Computed values

PET-MAD-S 1.6 (machine-learned potential) run on TaV2C2 [R-3m, #166] finished: bulk modulus B0 = 232 GPa
HSE06+D3 run on Ti3Br2Cl4 [P3m1, #156] finished: calculated band gap Eg = 0.9 eV
HSE run on CaMoO4 [P4/nbm] finished: calculated Eg (direct) = 4.361 eV, median ħω of optical transitions = 8.915 eV [expt.: CaMoO4 (I41/a): band gap 3.87 eV (powder, optical band gap)]
rVV10 run on C12H6Se6 [C2/c, #15], at a pressure of 6 GPa finished: mean atomic volume = 12 A^3/atom [expt.: C12H6Se6 (C2/c) at ambient pressure: volume 16.01 Å³/atom (295 K, diffraction)]
HSE run on titanite-type CaGe2O5 [C2/c, #15] finished: lattice parameter a = 6.585 Å, b-axis lattice constant = 8.786 Å, c-axis lattice parameter = 6.906 Å, ρ = 4.811 g/cc, mean nearest-neighbour distance = 1.835 Å, interaxial angle β in the conventional cell = 113.5 deg [expt.: CaGe2O5 (phase not stated): density 4.86 g/cm³]
GGA-PBEsol run on RuNi5Cu2 [P-6m2], at 10 GPa finished: mean atomic volume = 11 A^3/atom
GGA-PBEsol run on Rb2Al2As2O [C2/m, #12] finished: bulk modulus B0 = 34 GPa
HSE run on Lu3Co2Zn [P4/mmm, #123] (remark: doubtful) finished: formation enthalpy = -0.4 eV per atom
rVV10 run on C4S6 [P21/c, #14], -3% biaxial strain in (010), no Poisson relaxation (remark: doubtful) finished: electron band mass = 1.52 m0
r²SCAN run on Au5Cd [P-62m], on the lattice of Au5Zn finished: density of states N(E) averaged over approximately EF ± 0.2 eV = 0.258 states/eV per atom
rVV10 run on C26H12Se8 [P-1, #2] (remark: without LO-TO splitting) finished: highest Γ-point phonon frequency = 3152 cm^-1
GGA-PBEsol run on In5SbAs4 [I4/mmm, #139] finished: density of states N(E) averaged over approximately EF ± 0.2 eV = 0.552 states/eV per atom